Computed values

Task: estimate the r²SCAN+rVV10 result for neutral antisite Te on the Cd sublattice (site 2 of 3) in Cd5ZnSe5Te [P3, trigonal] (36-atom cell, chemical potentials of the pure elements).
Answer: E_f 3.05 eV

Q: What does r2SCAN give for the (110) surface of CrRh4 [I4/m] (4.2 Å film) (remark: doubtful: it includes the strain energy of another functional's geometry)?
A: The surface formation energy is 2.70 J m-2.

Q: What does optB88-vdW give for MgCdPt3Si [R3m]?
A: The calculated E_gap is 0.00 eV.

Task: estimate the r2SCAN result for TiSe2O6 [P21/c, monoclinic].
Answer: threshold energy for strong absorption (10 per micrometer) 3.260 eV, reflectivity R(λ = 589 nm) 15.25 %, refractive index n (λ = 589 nm) 2.281, extinction coefficient at 589 nm 0.000, refractive index n (λ = 193 nm) 1.950 and extinction coefficient at 193 nm 1.175

Task: estimate the r²SCAN+D3(BJ) result for neutral antisite S on the W sublattice (site 1 of 2) in NbW2MoS8 [Pmm2, orthorhombic] (24-atom cell, chemical potentials of the pure elements).
Answer: E_f 5.81 eV

Task: estimate the r²SCAN+SOC result for a (010)-oriented surface of InPd4Sb3 [Imm2, orthorhombic] (11.2 Å slab) (remark: doubtful: it includes the strain energy of another functional's geometry).
Answer: surface formation energy 1.07 J m-2

Q: What does PET-OMAD-S (machine-learned potential) give for a neutral Pt vacancy in RuPt [P4/nmm] (36-atom cell, Ru-rich)?
A: The E_f is 1.76 eV.

Q: What does PET-OMat-S (machine-learned potential) give for V2MnBr6 [C2/m, monoclinic] (remark: not the ground state; doubtful: it includes the strain energy of another functional's geometry)?
A: The E_f is -0.97 eV/atom.

Q: What does LDA give for a (010)-oriented surface of zinc diphosphide [Pna21, orthorhombic] (10.2 Å slab)?
A: The vacuum work function is 4.89 eV.

Task: estimate the PBEsol result for sodium strontium orthoborate [C2/m, monoclinic].
Answer: conduction-band effective mass 0.50 mₑ

Task: estimate the PBEsol result for barite-type TlO4Cl.
Answer: E_f -0.36 eV/atom
When TlO4Cl (Pnma) is measured, the formation enthalpy is -138 kJ/mol (orthorhombic, 298 K).

Q: What does BLYP give for a (11-20)-oriented surface of Nb2AuC [R3m, rhombohedral] (6.2 Å slab)?
A: The vacuum work function is 2.82 eV.

Task: estimate the PBEsol result for RbTmO2 [R-3m, rhombohedral].
Answer: average volume per atom 16.3 A^3/atom
When it is measured, the volume is 16.57 Å³/atom (diffraction).

Q: What does HSE12+SOC give for a (110)-oriented surface of TiNi2Ga [P4/mmm, tetragonal] (6.4 Å slab) (remark: doubtful: it includes the strain energy of another functional's geometry)?
A: The surface formation energy is 1.56 J m-2.

Q: What does r²SCAN+SOC give for Pd2PtGe2 [Cmc21, orthorhombic]?
A: The average volume per atom is 15.8 A^3/atom.

Q: What does r2SCAN give for Zr5Ni4Al [P4/m, tetragonal]?
A: The lattice parameter along the a axis is 7.161 Å and the lattice parameter c is 3.315 Å.

Task: estimate the LDA result for neutral antisite Te on the Sr sublattice (next to 2 Ge, 3 I and 1 Te) in Sr4GeTeI2 [P2/m, monoclinic] (32-atom cell, chemical potentials of the pure elements) (remark: doubtful: it includes the strain energy of another functional's geometry).
Answer: E_f 0.85 eV

Q: What does r2SCAN give for Cd4AsSe2I [I-42m]?
A: The E_f is -0.59 eV/atom.

Q: What does HISS give for a (10-10)-oriented surface of Zr3Ir2PdAl3 [P-62m, hexagonal] (18.5 Å slab) (remark: doubtful: it includes the strain energy of another functional's geometry)?
A: The surface formation energy is 2.42 J m-2.

Task: estimate the rev-vdW-DF2 result for a (100)-oriented surface of Na2CdSiSe4 [I-4, tetragonal] (16.7 Å slab).
Answer: ionization energy 5.76 eV

Q: What does SevenNet-0 (machine-learned potential) give for the (001) surface of B20 PtAl [P213] (7.3 Å film)?
A: The surface formation energy is 1.07 J m-2.

Q: What does HSE06 give for a (110)-oriented film of HfTiCu (around 11 angstroms thick, outermost copper swapped out for palladium)?
A: The average DOS within approximately ±0.2 eV of the Fermi level is 0.439 states/eV per atom, the spin polarisation near the Fermi level is 15.77 % and the largest local spin magnetic moment μ_spin is 1.140 μB.

Q: What does HSE06 give for a (010)-oriented surface of La2RhSn4 [Amm2, orthorhombic] (11.5 Å slab)?
A: The calculated E_gap is 0.00 eV.

Q: What does SevenNet-0 (machine-learned potential) give for a neutral vacant Bi site in Mg2AlBiO6 [R3, rhombohedral] (40-atom cell, chemical potentials of the pure elements)?
A: The E_f is 7.78 eV.

Task: estimate the PBE0-1/3 result for Sn2Bi10Se9O12 [Amm2, orthorhombic] (intermediate defect pair).
Answer: calculated largest energy gap near the Fermi level 2.162 eV and calculated E_gap (HOMO-LUMO) 2.162 eV

Task: estimate the r2SCAN result for a (001)-oriented surface of Ir2RhAl8 [Immm, orthorhombic] (11.4 Å slab).
Answer: average nearest-neighbour interatomic distance 2.520 Å, extent of the slab's atomic coordinates along the surface normal 9.611 Å and smallest interatomic separation 2.412 Å

Task: estimate the HSE06 result for a neutral vacant Ti site in TiRhCuAl [F-43m, cubic] (32-atom cell, chemical potentials of the pure elements) (remark: doubtful: it includes the strain energy of another functional's geometry).
Answer: E_f 1.92 eV

Task: estimate the r2SCAN result for SC16 gallium monoarsenide.
Answer: lattice parameter along the a axis 6.964 Å

Task: estimate the r2SCAN result for a (101)-oriented surface of Tl2WBr6 [I4/m, tetragonal] (5.9 Å slab).
Answer: average DOS within approximately ±0.2 eV of the Fermi level 1.251 states/eV per atom

Q: What does HSE06 give for Ag2SnSTe2 [Cmc21, orthorhombic]?
A: The E_f is -0.23 eV/atom.

Q: What does SCAN+rVV10 give for the (110) surface of AgZn4 [I4/m] (13.0 Å film) (remark: doubtful: it includes the strain energy of another functional's geometry)?
A: The surface formation energy is 1.29 J m-2.

Q: What does HSE06 give for a (111) film of CmPd3 (about 7 Å thick, with Pb for the outermost Cm) (remark: doubtful)?
A: The average DOS within approximately ±0.2 eV of the Fermi level is 0.329 states/eV per atom.